Relaxed structures from a DFT study of B on Cd's site in CdTe (F-43m)

They can include metastable forms and reference structures, such as a clean host or a free molecule. Learned potentials proposed many of the starting structures, and made any amorphous part.

A periodic cell (BCd26Te27, charge +1), relaxed in r2SCAN+rVV10:
54
Lattice="9.7754 0 -9.7754 0 9.7754 -9.7754 9.7754 9.7754 0" pbc="T T T"
Te 11.121 11.132 -18.201
Te 18.172 18.174 -18.176
Te 14.662 14.658 -17.954
Cd 16.276 13.06 -16.273
Cd 13.056 16.282 -16.273
Te 11.399 8.158 -14.651
Te 14.663 11.37 -14.663
Te 11.378 14.658 -14.663
Te 17.952 14.659 -14.663
Te 14.665 17.95 -14.665
Te 8.162 11.389 -14.645
Cd 16.274 16.281 -13.052
Cd 9.782 9.778 -12.992
Cd 13.058 13.061 -13.048
Te 11.39 4.898 -11.392
Te 8.129 8.13 -11.421
Te 14.651 8.156 -11.398
Te 4.904 11.39 -11.382
Te 11.417 11.419 -11.417
Te 8.158 14.645 -11.395
Te 14.664 14.661 -11.371
Te 11.158 18.178 -11.15
Te 18.197 11.129 -11.129
Cd 9.775 6.567 -9.776
Cd 6.557 9.777 -9.766
Cd 12.993 9.777 -9.779
Cd 9.775 13.007 -9.773
B 9.773 19.507 -9.778
Cd 6.571 3.21 -9.739
Cd 3.212 6.578 -9.735
Te 8.158 4.897 -8.161
Te 14.645 11.387 -8.166
Te 11.393 14.645 -8.156
Te 11.418 8.128 -8.131
Te 4.897 8.16 -8.146
Te 8.135 11.415 -8.13
Cd 6.564 0.054 -6.564
Cd 9.737 3.217 -6.564
Cd 0.035 6.575 -6.563
Cd 3.195 9.77 -6.575
Cd 9.768 9.771 -6.55
Cd 3.262 3.265 -6.515
Cd 6.513 6.518 -6.51
Te 4.886 4.877 -4.888
Te 8.154 8.148 -4.894
Te 11.386 11.387 -4.907
Cd 6.514 3.265 -3.258
Cd 3.265 6.518 -3.262
Cd 3.22 0.058 -3.216
Cd 0.037 3.212 -3.206
Cd 9.755 6.574 -3.202
Cd 6.577 9.761 -3.2
Cd 3.201 3.213 -0.032
Cd 6.567 6.574 -0.033

A periodic cell (BCd26Te27, charge -1), relaxed in r2SCAN+rVV10 with forces of up to 0.16 eV/Å left:
54
Lattice="9.7754 0 -9.7754 0 9.7754 -9.7754 9.7754 9.7754 0" pbc="T T T"
Cd 16.379 16.388 -19.439
Te 11.154 11.196 -18.18
Te 18.129 18.18 -18.086
Te 14.649 14.636 -17.951
Cd 12.953 9.804 -16.372
Cd 16.268 13.057 -16.262
Cd 13.051 16.261 -16.275
Cd 19.457 16.366 -16.342
Cd 16.328 19.447 -16.325
Te 11.389 8.152 -14.674
Te 14.673 11.343 -14.654
Te 8.121 11.4 -14.677
Te 11.376 14.634 -14.678
Te 14.667 17.888 -14.66
Te 17.944 14.636 -14.638
Cd 13.065 13.057 -13.057
Cd 13.056 6.566 -13.026
Cd 9.771 9.811 -13.036
Cd 19.531 12.974 -12.964
Cd 6.545 13.074 -13.008
Cd 16.289 16.273 -13.036
Cd 13.003 19.444 -12.996
Cd 16.411 9.835 -12.914
Cd 9.892 16.388 -12.943
Te 11.407 4.905 -11.409
Te 8.138 8.154 -11.41
Te 14.699 8.161 -11.371
Te 4.876 11.401 -11.431
Te 11.414 11.419 -11.401
Te 14.687 14.636 -11.381
Te 8.169 14.72 -11.383
Te 11.245 18.18 -11.188
Te 18.206 11.21 -11.112
Cd 12.986 16.366 -9.867
Cd 12.975 3.207 -9.778
Cd 9.778 6.546 -9.77
B 0.011 9.759 -9.762
Cd 6.513 9.813 -9.775
Cd 13.045 9.805 -9.754
Cd 16.356 12.976 -9.793
Cd 9.787 13.068 -9.762
Te 4.878 8.151 -8.158
Te 8.144 4.902 -8.143
Te 11.42 8.141 -8.129
Te 8.151 11.418 -8.132
Te 14.687 11.401 -8.116
Te 11.404 14.719 -8.146
Cd 9.778 3.201 -6.579
Cd 3.245 3.286 -6.527
Cd 6.528 6.564 -6.495
Cd 9.797 9.804 -6.498
Te 4.892 4.901 -4.883
Te 11.434 11.403 -4.857
Te 8.18 8.158 -4.847

A periodic cell (BCd26Te27, charge -1, net moment 2 μB), relaxed in r2SCAN+rVV10 with forces of up to 0.19 eV/Å left:
54
Lattice="9.7754 0 -9.7754 0 9.7754 -9.7754 9.7754 9.7754 0" pbc="T T T"
Cd 12.946 12.951 -19.505
Cd 16.356 16.365 -19.487
Te 11.097 11.105 -18.234
Te 18.145 18.163 -18.149
Te 14.65 14.646 -17.953
Cd 12.933 9.802 -16.397
Cd 9.819 12.954 -16.385
Cd 19.491 16.365 -16.359
Cd 16.257 13.061 -16.263
Cd 13.054 16.262 -16.272
Cd 16.349 19.507 -16.347
Te 11.386 8.151 -14.679
Te 14.66 11.336 -14.666
Te 8.145 11.405 -14.685
Te 11.372 14.647 -14.673
Te 17.945 14.652 -14.657
Te 14.661 17.932 -14.667
Cd 13.065 13.062 -13.068
Cd 16.277 16.28 -13.053
Cd 13.034 6.547 -13.035
Cd 9.77 9.801 -13.031
Cd 6.53 13.046 -13.026
Cd 9.838 16.367 -12.963
Cd 12.985 19.504 -12.972
Cd 16.387 9.815 -12.934
Cd 19.508 12.981 -12.941
Te 11.411 4.892 -11.399
Te 8.14 8.139 -11.413
Te 14.674 8.154 -11.39
Te 4.873 11.406 -11.409
Te 11.415 11.421 -11.413
Te 8.149 14.69 -11.4
Te 14.673 14.654 -11.383
Te 11.183 18.162 -11.172
Te 18.206 11.141 -11.111
Cd 9.784 6.539 -9.766
Cd 6.524 9.801 -9.781
Cd 13.036 9.804 -9.763
Cd 16.376 12.979 -9.819
Cd 9.777 13.056 -9.772
Cd 12.973 16.363 -9.839
B 9.761 19.423 -9.787
Te 4.877 8.148 -8.164
Te 8.149 4.891 -8.142
Te 11.421 8.146 -8.126
Te 8.14 11.419 -8.133
Te 14.688 11.414 -8.142
Te 11.406 14.689 -8.145
Cd 3.252 3.27 -6.516
Cd 6.518 6.546 -6.513
Cd 9.787 9.803 -6.506
Te 4.888 4.893 -4.885
Te 8.159 8.152 -4.869
Te 11.407 11.412 -4.852

A periodic cell (BCd26Te27, net moment 1 μB), relaxed in r2SCAN+rVV10 with forces of up to 0.13 eV/Å left:
54
Lattice="9.7754 0 -9.7754 0 9.7754 -9.7754 9.7754 9.7754 0" pbc="T T T"
Cd 16.361 16.37 -19.5
Te 11.136 11.157 -18.192
Te 18.143 18.176 -18.128
Te 14.651 14.643 -17.951
Cd 12.962 9.793 -16.363
Cd 16.279 13.062 -16.266
Cd 13.058 16.278 -16.27
Cd 19.514 16.368 -16.345
Cd 16.344 19.51 -16.333
Te 11.397 8.151 -14.666
Te 8.14 11.398 -14.666
Te 14.666 11.36 -14.659
Te 11.378 14.644 -14.673
Te 14.669 17.924 -14.657
Te 17.955 14.646 -14.643
Cd 13.048 6.539 -13.033
Cd 9.775 9.794 -13.021
Cd 13.062 13.063 -13.045
Cd 16.282 16.277 -13.043
Cd 9.83 16.369 -12.962
Cd 12.994 19.509 -12.98
Cd 16.378 9.801 -12.946
Te 11.405 4.897 -11.397
Te 8.137 8.14 -11.414
Te 14.678 8.152 -11.387
Te 4.888 11.396 -11.411
Te 11.415 11.415 -11.41
Te 14.682 14.648 -11.369
Te 8.159 14.686 -11.392
Te 11.2 18.176 -11.18
Te 18.192 11.173 -11.128
Cd 6.58 3.206 -9.757
Cd 9.779 6.554 -9.771
Cd 6.531 9.793 -9.773
Cd 13.026 9.792 -9.767
Cd 9.78 13.039 -9.769
Cd 12.98 16.369 -9.808
B 9.77 19.53 -9.781
Te 4.886 8.152 -8.151
Te 8.155 4.897 -8.144
Te 11.421 8.137 -8.128
Te 8.142 11.414 -8.133
Te 14.671 11.393 -8.133
Te 11.399 14.685 -8.15
Cd 9.771 3.201 -6.575
Cd 3.252 3.275 -6.52
Cd 6.519 6.538 -6.5
Cd 9.783 9.79 -6.519
Te 4.888 4.888 -4.886
Te 8.164 8.149 -4.868
Te 11.416 11.392 -4.875
Cd 0.015 3.205 -3.192
Cd 6.53 3.283 -3.246
Cd 3.2 3.2 -0.009

A periodic cell (BCd26Te27, charge -1), relaxed in r2SCAN+rVV10 with forces of up to 0.15 eV/Å left:
54
Lattice="9.7754 0 -9.7754 0 9.7754 -9.7754 9.7754 9.7754 0" pbc="T T T"
Cd 12.97 12.984 -19.357
Te 18.002 18.048 -18.207
Te 11.211 11.228 -18.096
Te 14.684 14.672 -17.856
Cd 9.715 6.665 -16.355
Cd 6.664 9.735 -16.307
Cd 12.974 9.971 -16.345
Cd 9.961 12.994 -16.337
Cd 16.347 13.087 -16.207
Cd 13.107 16.356 -16.2
Te 11.413 8.204 -14.695
Te 8.194 11.455 -14.674
Te 14.693 11.419 -14.609
Te 11.453 14.682 -14.615
Te 18.026 14.675 -14.588
Te 14.74 17.984 -14.576
Cd 12.955 6.514 -13.051
Cd 6.565 6.519 -12.974
Cd 9.788 9.817 -13.03
Cd 13.103 13.095 -12.961
Cd 9.767 3.152 -12.878
Cd 3.236 9.711 -12.857
Te 14.607 8.122 -11.419
Te 8.185 8.176 -11.354
Te 11.425 11.428 -11.379
Te 8.116 14.63 -11.417
Te 11.424 4.849 -11.341
Te 4.869 11.445 -11.338
Te 14.729 14.678 -11.287
Te 11.1 18.052 -11.284
Te 18.078 11.072 -11.209
Cd 6.65 3.162 -9.76
Cd 16.268 6.517 -9.792
Cd 3.193 6.668 -9.827
Cd 9.775 13.072 -9.755
Cd 9.795 6.513 -9.732
Cd 6.51 9.808 -9.743
Cd 13.052 9.798 -9.744
Te 8.188 4.85 -8.098
Te 11.438 8.14 -8.1
Te 4.851 8.193 -8.114
Te 8.162 11.42 -8.105
Te 14.7 11.384 -8.102
Te 11.396 14.714 -8.144
Cd 6.479 6.502 -6.552
Cd 9.799 9.796 -6.476
Cd 12.991 13.028 -6.533
Te 4.847 4.878 -4.893
Te 8.121 8.124 -4.923
Te 11.44 11.372 -4.819
Cd 6.484 3.239 -3.275
Cd 9.745 6.529 -3.253
Cd 6.542 9.756 -3.218
B 8.869 8.83 -0.877

A periodic cell (BCd26Te27, charge -1), relaxed in r2SCAN+rVV10 with forces of up to 0.11 eV/Å left:
54
Lattice="9.7754 0 -9.7754 0 9.7754 -9.7754 9.7754 9.7754 0" pbc="T T T"
Cd 12.95 12.957 -19.523
Cd 16.338 16.36 -19.451
Te 11.129 11.164 -18.196
Te 18.039 18.113 -18.036
Te 14.628 14.613 -17.936
Cd 12.923 9.826 -16.401
Cd 9.794 12.959 -16.378
Cd 16.257 13.037 -16.259
Cd 13.027 16.262 -16.283
Cd 19.442 16.337 -16.344
Cd 16.273 19.471 -16.306
Te 11.387 8.127 -14.689
Te 14.645 11.323 -14.662
Te 8.103 11.413 -14.672
Te 11.369 14.608 -14.681
Te 17.933 14.615 -14.634
Te 14.654 17.873 -14.649
Cd 9.76 9.792 -13.067
Cd 13.043 6.559 -13.03
Cd 13.061 13.043 -13.046
Cd 6.536 13.075 -13.001
Cd 9.866 16.346 -12.953
Cd 16.289 16.261 -13.021
Cd 13.034 19.478 -12.997
Cd 9.741 3.201 -12.938
Cd 16.381 9.841 -12.908
Te 11.414 4.889 -11.394
Te 8.14 8.144 -11.409
Te 14.687 8.146 -11.367
Te 4.88 11.408 -11.397
Te 11.393 11.395 -11.418
Te 14.683 14.619 -11.375
Te 8.153 14.711 -11.361
Te 11.294 18.103 -11.255
Te 18.161 11.205 -11.135
Cd 9.773 6.528 -9.77
Cd 6.511 9.791 -9.768
Cd 13.026 9.791 -9.765
Cd 9.77 13.037 -9.767
Cd 16.356 12.97 -9.785
Cd 12.99 16.344 -9.845
B 9.745 19.419 -9.803
Te 4.857 8.144 -8.16
Te 11.379 14.705 -8.168
Te 8.133 4.891 -8.14
Te 11.394 8.141 -8.125
Te 8.141 11.395 -8.12
Te 14.657 11.405 -8.137
Cd 6.514 6.562 -6.502
Cd 9.777 9.793 -6.465
Cd 13.006 13.07 -6.531
Te 4.884 4.892 -4.886
Te 11.428 11.416 -4.859
Te 8.15 8.137 -4.835

A periodic cell (BCd63Te64, charge +1), relaxed in r2SCAN+rVV10:
128
Lattice="-13.0339 0 13.0339 0 13.0339 13.0339 -13.0339 13.0339 0" pbc="T T T"
Cd -3.183 3.186 0.038
Cd -9.848 9.856 0.038
Cd -3.18 0.043 3.181
Cd -0.039 3.189 3.185
Cd -12.997 9.854 3.185
Cd -9.852 13.006 3.184
Cd -6.523 3.268 3.262
Cd -9.77 6.517 3.263
Cd -3.264 6.527 3.264
Cd -6.511 9.776 3.267
Te -4.886 4.889 4.886
Te -8.147 8.15 4.888
Te -11.414 11.42 4.901
Te -14.65 14.655 4.903
Cd -9.771 3.268 6.511
Cd -3.262 3.268 6.524
Cd -6.517 6.519 6.517
Cd -9.769 9.776 6.522
Cd -3.263 9.775 6.514
Cd -13.03 13.036 6.559
Te -8.148 4.889 8.148
Te -11.411 8.149 8.143
Te -4.887 8.15 8.147
Te -8.143 11.417 8.144
Te -17.922 14.659 8.146
Te -11.393 14.677 8.149
Te -14.653 17.928 8.145
Te -14.671 11.399 8.151
Cd -9.848 0.046 9.849
Cd -12.995 3.187 9.849
Cd -6.51 3.269 9.773
Cd -9.77 6.528 9.769
Cd -3.263 6.516 9.771
Cd -13.031 9.782 9.779
Cd -6.521 9.775 9.769
Cd -16.288 13.04 9.78
Cd -9.777 13.036 9.778
Cd -3.183 13.003 9.849
Cd -13.034 16.293 9.779
Cd -0.032 9.855 9.855
Te -11.416 4.907 11.414
Te -8.143 8.149 11.411
Te -14.673 8.154 11.395
Te -17.919 11.401 11.399
Te -11.404 11.409 11.405
Te -4.899 11.419 11.414
Te -21.164 14.656 11.418
Te -14.661 14.666 11.407
Te -8.148 14.677 11.393
Te -17.923 17.929 11.416
Te -11.394 17.921 11.395
Te -14.65 21.17 11.416
B -13.033 0.007 13.033
Cd -9.853 3.188 12.995
Cd -13.034 6.563 13.033
Cd -16.289 9.782 13.038
Cd -9.779 9.781 13.031
Cd -3.183 9.853 12.995
Cd -19.51 13.037 13.04
Cd -13.034 13.037 13.034
Cd -6.559 13.034 13.03
Cd -16.289 16.292 13.034
Cd -9.777 16.293 13.036
Cd -13.032 19.514 13.035
Cd -19.554 19.555 13.056
Te -24.706 14.394 14.398
Te -14.384 24.709 14.386
Te -21.235 17.87 14.637
Te -17.868 21.236 14.635
Te -14.653 4.906 14.653
Te -17.924 8.149 14.657
Te -11.395 8.153 14.673
Te -21.167 11.42 14.657
Te -14.663 11.409 14.664
Te -8.15 11.398 14.671
Te -17.919 14.678 14.677
Te -11.406 14.665 14.662
Te -4.903 14.654 14.65
Te -14.671 17.92 14.673
Te -8.144 17.929 14.654
Te -11.415 21.172 14.652
Cd -13.037 9.781 16.289
Cd -16.29 13.036 16.291
Cd -9.779 13.039 16.289
Cd -19.569 16.299 16.296
Cd -13.032 16.292 16.291
Cd -22.807 19.538 16.294
Cd -16.293 19.571 16.293
Cd -19.533 22.812 16.293
Te -14.657 8.149 17.925
Te -17.923 11.416 17.927
Te -11.396 11.397 17.918
Te -21.233 14.64 17.87
Te -14.673 14.675 17.919
Te -8.145 14.659 17.923
Te -24.465 17.871 17.868
Te -17.921 17.925 17.922
Te -11.412 17.928 17.923
Te -21.179 21.183 17.921
Te -14.635 21.235 17.869
Te -17.866 24.47 17.867
Cd -13.037 13.033 19.51
Cd -22.806 16.299 19.534
Cd -26.046 19.556 19.55
Cd -16.292 22.813 19.535
Cd -19.551 13.06 19.551
Cd -16.295 16.297 19.567
Cd -19.55 19.555 19.551
Cd -13.055 19.554 19.553
Cd -22.808 22.812 19.567
Cd -19.549 26.051 19.55
Te -14.651 11.416 21.17
Te -17.868 14.64 21.233
Te -11.417 14.654 21.164
Te -21.179 17.924 21.18
Te -14.637 17.87 21.234
Te -24.465 21.236 21.234
Te -17.921 21.184 21.181
Te -21.233 24.469 21.234
Cd -19.532 16.298 22.806
Cd -16.293 19.538 22.808
Cd -22.807 19.572 22.808
Cd -19.566 22.813 22.811
Te -17.867 17.87 24.464
Te -21.232 21.236 24.467
Te -14.396 14.395 24.704
Te -24.711 24.714 24.715
Cd -19.548 19.555 26.046

A periodic cell (BCd63Te64, net moment 1 μB), relaxed in r2SCAN+rVV10:
128
Lattice="-13.0339 0 13.0339 0 13.0339 13.0339 -13.0339 13.0339 0" pbc="T T T"
Cd -3.183 3.173 0.017
Cd -0.014 3.172 3.182
Cd -9.863 13.02 3.17
Cd -6.519 3.258 3.26
Cd -9.781 6.527 3.253
Te -4.888 4.89 4.888
Te -8.148 8.15 4.886
Te -11.424 11.408 4.88
Te -14.669 14.645 4.882
Cd -9.775 3.257 6.517
Cd -3.259 3.258 6.517
Cd -6.516 6.522 6.517
Cd -9.779 9.783 6.512
Cd -13.039 13.035 6.529
Te -8.146 4.889 8.146
Te -11.409 8.146 8.141
Te -4.886 8.151 8.148
Te -14.671 11.395 8.144
Te -8.144 11.409 8.144
Te -17.926 14.653 8.14
Te -11.404 14.664 8.147
Te -14.662 17.924 8.147
Cd -6.516 3.257 9.774
Cd -9.772 6.524 9.774
Cd -3.252 6.528 9.781
Cd -13.033 9.776 9.775
Cd -6.512 9.782 9.78
Cd -16.292 13.033 9.775
Cd -9.776 13.034 9.776
Cd -13.035 16.293 9.776
Cd -13.018 3.171 9.854
Cd -3.167 13.019 9.867
Te -11.408 4.89 11.408
Te -14.667 8.146 11.401
Te -8.137 8.143 11.412
Te -17.922 11.393 11.395
Te -11.405 11.405 11.405
Te -4.88 11.408 11.426
Te -21.184 14.645 11.398
Te -14.663 14.662 11.405
Te -8.146 14.664 11.404
Te -17.921 17.924 11.405
Te -11.402 17.921 11.403
Te -14.651 21.193 11.417
B -13.035 0.02 13.033
Cd -9.853 3.17 13.019
Cd -13.034 6.531 13.034
Cd -16.292 9.776 13.035
Cd -9.774 9.775 13.032
Cd -19.536 13.034 13.028
Cd -13.033 13.035 13.035
Cd -6.531 13.033 13.04
Cd -16.291 16.293 13.033
Cd -9.775 16.293 13.036
Cd -13.032 19.543 13.035
Cd -19.55 19.542 13.058
Cd -16.212 22.883 13.054
Te -24.686 14.419 14.42
Te -14.42 24.682 14.421
Te -21.186 11.408 14.644
Te -21.225 17.866 14.634
Te -17.878 21.208 14.646
Te -14.66 4.89 14.66
Te -17.926 8.145 14.66
Te -11.401 8.146 14.667
Te -14.662 11.405 14.663
Te -8.145 11.393 14.673
Te -4.884 14.645 14.671
Te -17.92 14.664 14.664
Te -11.404 14.662 14.664
Te -14.664 17.92 14.665
Te -8.146 17.925 14.662
Te -11.415 21.194 14.653
Cd -13.054 22.884 16.213
Cd -16.224 26.033 16.224
Cd -16.292 6.525 16.297
Cd -19.555 9.782 16.289
Cd -13.035 9.776 16.294
Cd -16.291 13.034 16.293
Cd -9.775 13.033 16.294
Cd -19.575 16.28 16.291
Cd -13.033 16.292 16.293
Cd -22.818 19.517 16.284
Cd -16.298 19.548 16.302
Cd -19.545 22.786 16.295
Te -14.654 8.144 17.932
Te -17.923 11.408 17.925
Te -11.395 11.393 17.925
Te -21.23 14.626 17.872
Te -14.663 14.663 17.923
Te -8.14 14.653 17.929
Te -24.467 17.866 17.877
Te -17.921 17.895 17.923
Te -11.406 17.924 17.922
Te -21.184 21.151 17.917
Te -14.643 21.209 17.881
Te -17.886 24.432 17.888
Cd -13.028 13.032 19.54
Cd -22.81 16.281 19.527
Cd -16.293 22.787 19.546
Cd -16.286 9.783 19.557
Cd -19.549 13.058 19.552
Cd -16.29 16.28 19.576
Cd -26.042 19.542 19.552
Cd -19.549 19.528 19.553
Cd -13.055 19.544 19.554
Cd -22.806 22.786 19.558
Cd -19.55 26.032 19.551
Te -14.641 11.406 21.191
Te -17.868 14.624 21.233
Te -11.397 14.643 21.187
Te -21.178 17.895 21.181
Te -14.632 17.866 21.227
Te -24.454 21.206 21.223
Te -17.914 21.152 21.187
Te -21.212 24.431 21.215
Cd -19.525 16.28 22.812
Cd -22.8 19.549 22.804
Cd -16.283 19.516 22.819
Cd -19.556 22.785 22.809
Cd -26.043 22.881 22.891
Cd -22.877 26.029 22.88
Te -17.876 17.867 24.469
Te -21.22 21.206 24.459
Te -14.418 14.421 24.688
Te -24.681 24.678 24.684
Cd -19.546 19.544 26.047
Cd -22.886 22.884 26.048

A periodic cell (BCd26Te27, charge +1), relaxed in HSE06:
54
Lattice="9.7754 0 -9.7754 0 9.7754 -9.7754 9.7754 9.7754 0" pbc="T T T"
Te 11.126 11.125 -18.196
Te 18.189 18.177 -18.19
Te 14.661 14.656 -17.957
Cd 16.278 13.057 -16.275
Cd 13.053 16.284 -16.276
Te 11.402 8.152 -14.657
Te 8.159 11.393 -14.65
Te 14.664 11.368 -14.662
Te 11.374 14.658 -14.664
Te 17.954 14.657 -14.661
Te 14.664 17.954 -14.665
Cd 9.782 9.777 -13.001
Cd 13.054 13.058 -13.046
Cd 16.276 16.284 -13.049
Te 11.396 4.893 -11.398
Te 8.133 8.133 -11.415
Te 14.657 8.15 -11.403
Te 4.899 11.394 -11.388
Te 11.414 11.413 -11.414
Te 8.155 14.652 -11.397
Te 14.665 14.659 -11.368
Te 18.194 11.126 -11.133
Te 11.141 18.181 -11.135
Cd 9.775 6.556 -9.775
Cd 6.548 9.777 -9.766
Cd 13.002 9.775 -9.781
Cd 9.775 13.013 -9.773
B 9.772 19.526 -9.779
Cd 6.573 3.209 -9.74
Cd 3.21 6.578 -9.739
Te 8.153 4.894 -8.153
Te 14.649 11.391 -8.161
Te 11.395 14.652 -8.154
Te 11.414 8.131 -8.135
Te 4.893 8.154 -8.144
Te 8.138 11.41 -8.134
Cd 6.57 0.05 -6.568
Cd 9.743 3.215 -6.566
Cd 0.031 6.577 -6.565
Cd 3.198 9.771 -6.573
Cd 3.262 3.269 -6.514
Cd 6.511 6.518 -6.507
Cd 9.768 9.772 -6.543
Te 4.886 4.878 -4.888
Te 8.149 8.145 -4.889
Te 11.39 11.391 -4.902
Cd 6.514 3.269 -3.259
Cd 3.266 6.518 -3.265
Cd 3.214 0.053 -3.209
Cd 0.035 3.211 -3.204
Cd 9.756 6.576 -3.201
Cd 6.576 9.764 -3.2
Cd 3.2 3.211 -0.029
Cd 6.569 6.576 -0.029

A periodic cell (BCd26Te27, net moment 1 μB), relaxed in HSE06:
54
Lattice="9.7754 0 -9.7754 0 9.7754 -9.7754 9.7754 9.7754 0" pbc="T T T"
Cd 16.361 16.37 -19.5
Te 11.136 11.157 -18.192
Te 18.143 18.176 -18.128
Te 14.651 14.643 -17.951
Cd 12.962 9.793 -16.363
Cd 16.279 13.062 -16.266
Cd 13.058 16.278 -16.27
Cd 19.514 16.368 -16.345
Cd 16.344 19.51 -16.333
Te 11.397 8.151 -14.666
Te 8.14 11.398 -14.666
Te 14.666 11.36 -14.659
Te 11.378 14.644 -14.673
Te 14.669 17.924 -14.657
Te 17.955 14.646 -14.643
Cd 13.048 6.539 -13.033
Cd 9.775 9.794 -13.021
Cd 13.062 13.063 -13.045
Cd 16.282 16.277 -13.043
Cd 9.83 16.369 -12.962
Cd 12.994 19.509 -12.98
Cd 16.378 9.801 -12.946
Te 11.405 4.897 -11.397
Te 8.137 8.14 -11.414
Te 14.678 8.152 -11.387
Te 4.888 11.396 -11.411
Te 11.415 11.415 -11.41
Te 14.682 14.648 -11.369
Te 8.159 14.686 -11.392
Te 11.2 18.176 -11.18
Te 18.192 11.173 -11.128
Cd 6.58 3.206 -9.757
Cd 9.779 6.554 -9.771
Cd 6.531 9.793 -9.773
Cd 13.026 9.792 -9.767
Cd 9.78 13.039 -9.769
Cd 12.98 16.369 -9.808
B 9.77 19.53 -9.781
Te 4.886 8.152 -8.151
Te 8.155 4.897 -8.144
Te 11.421 8.137 -8.128
Te 8.142 11.414 -8.133
Te 14.671 11.393 -8.133
Te 11.399 14.685 -8.15
Cd 9.771 3.201 -6.575
Cd 3.252 3.275 -6.52
Cd 6.519 6.538 -6.5
Cd 9.783 9.79 -6.519
Te 4.888 4.888 -4.886
Te 8.164 8.149 -4.868
Te 11.416 11.392 -4.875
Cd 0.015 3.205 -3.192
Cd 6.53 3.283 -3.246
Cd 3.2 3.2 -0.009

A periodic cell (BCd26Te27, charge -1), relaxed in HSE06 with forces of up to 0.10 eV/Å left:
54
Lattice="9.7754 0 -9.7754 0 9.7754 -9.7754 9.7754 9.7754 0" pbc="T T T"
Cd 16.373 16.384 -19.446
Te 11.148 11.197 -18.183
Te 18.115 18.171 -18.075
Te 14.652 14.633 -17.947
Cd 12.949 9.802 -16.377
Cd 16.272 13.049 -16.264
Cd 13.045 16.262 -16.281
Cd 19.465 16.366 -16.337
Cd 16.323 19.453 -16.316
Te 11.39 8.156 -14.669
Te 14.67 11.341 -14.656
Te 8.122 11.405 -14.67
Te 11.381 14.633 -14.674
Te 14.668 17.88 -14.659
Te 17.942 14.636 -14.639
Cd 13.062 13.048 -13.053
Cd 9.764 3.203 -12.966
Cd 13.056 6.566 -13.027
Cd 9.771 9.812 -13.036
Cd 6.546 13.077 -13.007
Cd 16.296 16.274 -13.03
Cd 13.012 19.45 -13
Cd 16.409 9.827 -12.916
Cd 9.884 16.384 -12.949
Te 11.408 4.909 -11.407
Te 8.143 8.156 -11.406
Te 14.695 8.164 -11.371
Te 4.884 11.406 -11.429
Te 11.411 11.416 -11.398
Te 14.687 14.636 -11.384
Te 8.17 14.716 -11.381
Te 11.255 18.171 -11.205
Te 18.2 11.218 -11.119
Cd 12.991 16.365 -9.86
Cd 6.58 3.205 -9.784
Cd 9.779 6.546 -9.769
Cd 6.514 9.813 -9.777
Cd 13.048 9.808 -9.754
Cd 9.786 13.068 -9.762
B 9.779 19.52 -9.77
Te 4.884 8.155 -8.158
Te 8.144 4.906 -8.14
Te 11.416 8.15 -8.131
Te 8.153 11.415 -8.137
Te 14.681 11.406 -8.114
Te 11.401 14.713 -8.148
Cd 9.775 3.201 -6.578
Cd 3.247 3.291 -6.524
Cd 6.528 6.566 -6.494
Cd 9.796 9.807 -6.497
Te 4.896 4.906 -4.88
Te 11.435 11.405 -4.863
Te 8.181 8.162 -4.85
Cd 3.199 3.204 -0.004

A periodic cell (BCd26Te27, charge +1), relaxed in DD-RSH-CAM:
54
Lattice="9.7754 0 -9.7754 0 9.7754 -9.7754 9.7754 9.7754 0" pbc="T T T"
Te 11.122 11.123 -18.2
Te 18.192 18.182 -18.194
Te 14.661 14.657 -17.959
Cd 12.97 9.775 -16.352
Cd 16.276 13.058 -16.274
Cd 13.054 16.283 -16.275
Te 11.402 8.153 -14.66
Te 8.159 11.393 -14.652
Te 14.664 11.366 -14.662
Te 11.371 14.658 -14.664
Te 17.957 14.657 -14.661
Te 14.664 17.957 -14.665
Cd 16.275 16.282 -13.05
Cd 9.782 9.777 -13.002
Cd 13.055 13.059 -13.048
Te 11.396 4.891 -11.398
Te 8.132 8.132 -11.417
Te 14.659 8.15 -11.403
Te 4.897 11.394 -11.387
Te 11.415 11.415 -11.415
Te 8.155 14.654 -11.397
Te 14.666 14.659 -11.366
Te 18.197 11.123 -11.13
Te 11.137 18.185 -11.132
Cd 9.775 6.554 -9.776
Cd 6.547 9.776 -9.766
Cd 13.003 9.774 -9.781
Cd 9.775 13.014 -9.773
B 9.773 19.527 -9.778
Cd 6.576 3.206 -9.746
Cd 3.208 6.58 -9.744
Te 8.154 4.892 -8.154
Te 14.651 11.391 -8.161
Te 11.395 14.655 -8.154
Te 11.415 8.13 -8.134
Te 4.89 8.155 -8.143
Te 8.136 11.412 -8.133
Cd 6.572 0.045 -6.571
Cd 9.748 3.211 -6.569
Cd 0.026 6.579 -6.567
Cd 3.261 3.268 -6.514
Cd 6.511 6.517 -6.508
Cd 9.768 9.771 -6.542
Te 4.886 4.878 -4.888
Te 8.149 8.146 -4.887
Te 11.39 11.391 -4.9
Cd 6.514 3.268 -3.259
Cd 3.266 6.518 -3.264
Cd 3.211 0.047 -3.207
Cd 0.03 3.207 -3.201
Cd 9.76 6.578 -3.199
Cd 6.579 9.769 -3.197
Cd 3.197 3.208 -0.024
Cd 6.572 6.578 -0.024
